First-principles data

Experimentally, HfB2 (P6/mmm) has a bulk modulus of 282 GPa (powder, radial X-ray diffraction under pressure). When hexagonal hafnium diboride is calculated with DFT-PBEsol, the bulk modulus B is 266 GPa.
When GaInN3Sc (P3m1, trigonal) is calculated with DFT-PBEsol, the bulk modulus B is 204 GPa.
We ran LAK on Ba2MoO8W (I-4, tetragonal) (remark: doubtful: it includes the strain energy of another functional's geometry) and found that its E_mix (ref. BaMoO4 and BaWO4, both I41/a) is 0.138 meV/atom.
We ran DFT (r2SCAN) on antifluorite Rb2Te (Fm-3m) and found that its computed minimum vertical band gap is 2.493 eV.